Computed values

Task: estimate the DFT (r2SCAN) result for SrAgSb [P63mc] (on the lattice of CaAgSb).
Answer: calculated band gap 0.2 eV

Task: estimate the hybrid DFT (HSE06) result for tetragonal Na2InGaSe4 [I-4].
Answer: lowest optical phonon at the zone centre (negative if imaginary) 54.74 cm⁻¹

Q: What does PET-MAD-S 1.6 (machine-learned potential) give for tetragonal InBN2 [P-4m2] (-0.75% biaxial strain in the (110) plane)?
A: The volume is 10 Å³/atom.

Task: estimate the PET-OMAD-S+D3(BJ) (machine-learned potential) result for zinc-blende InSb [F-43m] (-1% uniaxial strain along [110]).
Answer: volume 33 Å³/atom
When unstrained InSb (F-43m) is measured, the volume is 33.98 Å³/atom (diffraction).

Task: estimate the r2SCAN+D3(BJ)-ATM result for trigonal KIrSe2 [P-3m1].
Answer: calculated smallest direct gap 1.462 eV

Task: estimate the DFT (r2SCAN) result for orthorhombic Ir3PtAl4 [Pmmm] (remark: without LO-TO splitting).
Answer: top optical phonon 344 cm-1

Q: What does hybrid DFT (HSE06) give for Ga2Al3P2Sb3 [R3m]?
A: The energy of formation is -0.3 eV/atom.

Task: estimate the DFT-PBEsol result for rhombohedral Ag2MgHgF6 [R3] (on the lattice of Na2MgHgF6) (remark: doubtful).
Answer: mean electronic relative permittivity 3.304 and long-wavelength refractive index (mean over directions) 1.818

Q: What does DFT (LDA) give for stannite CZGeS [I-42m] (+2.4% uniaxial strain along [001])?
A: The lowest optical phonon at the zone centre (negative if imaginary) is 84.93 cm⁻¹.

Q: What does r2SCAN+SOC give for pyrite-type NiS2 [Pa-3]?
A: The density of states within about 0.4 eV of the Fermi level is 0.721 states/eV per atom.

Q: What does hybrid DFT (HSE06) give for monoclinic SrPbCdO2Cl2 [Cm]?
A: The calculated band gap is 4.0 eV.

Task: estimate the DFT-PBEsol result for orthorhombic CdHg2Se2Te [Cmc2_1].
Answer: bulk modulus 47 GPa

Q: What does PET-MAD-S 1.6 (machine-learned potential) give for Sc3ZnAl2 [P4/mmm]?
A: The energy of formation is -0.5 eV/atom.

Q: What does DFT-PBEsol give for D03 triiron silicide (-1.2% uniaxial strain along [110])?
A: The lowest optical phonon at the zone centre (negative if imaginary) is 264.6 cm⁻¹.

Q: What does SOGGA11 give for tetragonal AgCuZnSiS4 [I-4]?
A: The mean electron mass is 0.21 m_e.

Q: What does hybrid DFT (HSE06) give for tetragonal YScIn2N4 [I4/mmm] (at 16 GPa)?
A: The calculated band gap is 1.5 eV.